Calculated properties

Q: What does PBEsol give for Al₃PAs₂ (Imm2) (-1% [010] uniaxial strain)?
A: The atomic volume is 22 A^3/atom.

Q: What does PBEsol+U give for Eu₃CdO₄ (Pm-3m)?
A: The total magnetic moment per atom is 2.6 μB/atom.

Task: estimate the rev-vdW-DF2 result for FeI2 (P-3m1).
Answer: average DOS within approximately ±0.4 eV of the Fermi level 1.058 states/eV per atom and largest local magnetic moment (spin contribution) 3.339 Bohr magnetons
When it is measured, the ordered moment is 3.7 μB (CdI2 type, for Fe).

Task: estimate the revPBE result for VNbSe₄ (Cmmm) (remark: doubtful).
Answer: E_form -0.6 eV atom⁻¹

Q: What does PBEsol give for Sc₂InGaO₆ (P-3m1) (+1.6% (0001) biaxial strain, out-of-plane dimension fixed)?
A: The conduction-band effective mass is 0.28 m0.

Task: estimate the PBEsol result for CuAlCr₄S₈ (F-43m) (+2% (111) biaxial strain, out-of-plane dimension fixed).
Answer: total magnetic moment per atom 0.9 μB/atom

Task: estimate the MACE-MPA-0 (machine-learned potential) result for ST12 germanium (+1.5% [110] uniaxial strain).
Answer: energy difference ΔE with respect to the unstrained lattice 1.320 meV atom⁻¹ and σ_uniaxial (tensile > 0) 1.300 GPa

Q: What does r2SCAN give for Sc₂InAlO₆ (R3) (remark: doubtful)?
A: The directional harmonic mean hole mass ⟨1/m_h*⟩⁻¹ is 1.806 m0.

Q: What does PBEsol give for NbMoN₂ (P-3m1)?
A: The atomic volume is 10 A^3/atom.

Q: What does PBE give for a two-dimensional (2D) nanosheet of cadmium chloride?
A: The min. optical phonon freq. at Γ (imag. as negative) is 113.9 cm^-1.

Task: estimate the PBEsol result for Fe2RhAl (P4/mmm).
Answer: mass density 8.199 g cm⁻³, avg. NN distance r_NN 2.546 Å, a 2.653 Å, unit-cell parameter c 6.949 Å and mean distance d_avg of the 12 nearest atoms from the Rh site 2.603 Å

Q: What does MACE-MPA-0+D3(BJ) (machine-learned potential) give for In3Al3AsSb5 (Pmm2) (+1% biaxial strain in the (001) plane)?
A: The energy difference ΔE with respect to the unstrained lattice is 1.048 meV atom⁻¹ and the avg. in-plane stress (+ = tension) is 0.545 GPa.

Q: What does PBE give for MgFeO₂ (Pmmm) (+1% (001) biaxial strain, out-of-plane dimension fixed)?
A: The total magnetic moment per atom is 0.0 μB/atom.

Task: estimate the GW (G0W0@PBE) result for WSTe (P-3m1) (-2.25% (0001) biaxial strain).
Answer: calculated lowest direct bandgap 1.831 eV

Task: estimate the PBEsol result for a two-dimensional (2D) nanosheet of LiSbSe₂ (in-plane ε_xx = ε_yy = +1%) (remark: without LO-TO splitting).
Answer: highest optical phonon frequency at Γ 283 cm^-1

Q: What does RPBE give for a two-dimensional (2D) nanosheet of HfSnSe₄?
A: The calculated band-gap energy is 0.0 eV.

Task: estimate the r2SCAN result for rock-salt ZrN (Fm-3m) (+1.5% biaxial strain in the (001) plane).
Answer: min. optical phonon freq. at Γ (imag. as negative) 446.5 cm^-1

Q: What does LDA give for BaAlSiH (P3m1) (-0.5% (0001) biaxial strain)?
A: The calculated band-gap energy is 0.6 eV.

Q: What does revPBE+D3(BJ) give for Rb₄ZnPAs (R3m)?
A: The atomic volume is 40 A^3/atom.

Q: What does PBE give for C54 titanium disilicide (Fddd) (-0.75% [100] uniaxial strain)?
A: The a is 4.773 Å, the lattice parameter b is 8.267 Å, the unit-cell parameter c is 8.597 Å, the mass density is 4.074 g cm⁻³, the avg. NN distance r_NN is 2.545 Å and the shortest Ti–X distance (X in the first shell) is 2.562 Å.
Experiment gives TiSi2 (Fddd) a = 4.8, b = 8.268, c = 8.552 Å (diffraction, on the paper's own axes). Experiment gives unstrained TiSi2 (orthorhombic, Fddd) a density of 4 g/cm³.

Q: What does LDA give for Mo₄S₅Te₃ (Pm) (remark: doubtful: the gap is so narrow that the bands may be crossed or inverted)?
A: The calculated lowest direct bandgap is 0.970 eV.

Task: estimate the GW (G0W0@PBE) result for BaCaTi₂O₆ (Amm2) (lattice parameters set to BaSrTi₂O₆ values).
Answer: calculated band-gap energy 3.6 eV

Task: estimate the r2SCAN result for silica (P6₂22).
Answer: atomic volume 14 A^3/atom
Measurements on it find a volume of 13.23 Å³/atom (diffraction).

Q: What does PW91 give for CdZn3S4 (P3m1) (+2% biaxial strain in the (0001) plane)?
A: The conduction-band effective mass is 0.16 m0.